{"formula": "TiW6", "sg": "Fmmm", "xc": "GFN1-xTB (tight binding)", "cell volume per atom [Å3/atom]": 16.7}
{"formula": "2H-gallium(III) arsenide", "experiment": "GaAs (F-43m): volume 22.59 Å³/atom (diffraction)", "xc": "PET-OMAD-S+D3(BJ) (machine-learned potential)", "cell volume per atom [Å3/atom]": 22.0}
{"formula": "CuAgZr2Si4", "sg": "P-4m2, No. 115", "case": "platinum at the silver position, substitution level 1/4", "xc": "revPBE", "DOS within ~0.4 eV of EF [states/eV per atom]": 0.390}
{"formula": "YInN2", "sg": "P4/nmm", "case": "Sn substituting for In, 1 in 8", "xc": "GGA-PBEsol", "calculated E_LUMO − E_HOMO [eV]": 0.000}
{"formula": "RbAgHfTe3", "sg": "P21/m", "experiment": "volume 31.51 Å³/atom (diffraction)", "xc": "GGA-PBEsol", "cell volume per atom [Å3/atom]": 31.2}
{"formula": "NbIr2BiS8", "case": "neutral iridium vacancy (site 2 of 2) in a sheet, 36 atoms per supercell, pure elements as reference", "xc": "PET-OMat-S (machine-learned potential)", "defect formation energy [eV]": 3.49}
{"formula": "PtTe", "sg": "R-3m", "case": "Sb substituting for Te, 25% Sb", "xc": "LDA", "DOS within ~0.4 eV of EF [states/eV per atom]": 0.488}
{"formula": "ReWSe4", "sg": "Cm, No. 8", "case": "two-dimensional structure, N = 2 layers", "xc": "PBE+D3(BJ)", "DOS within ~0.2 eV of EF [states/eV per atom]": 0.395}
{"formula": "Ge2N2O", "sg": "Cmc2_1, No. 36", "case": "(010)-oriented surface, 11.7 Å thick film", "xc": "GGA-PBE", "E_vac − E_VBM [eV]": 6.63}
{"formula": "Pt4Ru", "sg": "I4/mmm, No. 139", "case": "(110)-oriented surface, 3.9 Å thick film", "xc": "GGA-PBE", "⟨dNN⟩ [angstrom]": 2.630, "film thickness (nucleus to nucleus) [angstrom]": 1.963, "shortest interatomic contact [angstrom]": 2.440}
{"formula": "MoTa", "sg": "Cmmm, No. 65", "xc": "LDA", "DOS within ~0.4 eV of EF [states/eV per atom]": 0.727}
{"formula": "orthorhombic tin(II) selenide", "sg": "Pnma, No. 62", "case": "two-dimensional structure, N = 4 layers", "xc": "rev-vdW-DF2", "remark": "doubtful", "energy of cleavage [J m⁻²]": 0.46}